| Formula | Symmetry | measured | Method | Remark | Top optical phonon [cm⁻¹] |
|---|---|---|---|---|---|
| 1T-ZrS2 | P-3m1, trigonal | highest zone-centre phonon = 335 cm⁻¹ (Raman at room temperature) | B3LYP | it relaxed far from the starting structure; without LO-TO splitting | 333 |
| Ta4AlC3 (tantalum aluminum carbide) | P63/mmc, hexagonal | highest zone-centre phonon = 685 cm⁻¹ (α, highest Raman-active mode, E1g, Raman spectroscopy) | optB86b-vdW | without LO-TO splitting | 715 |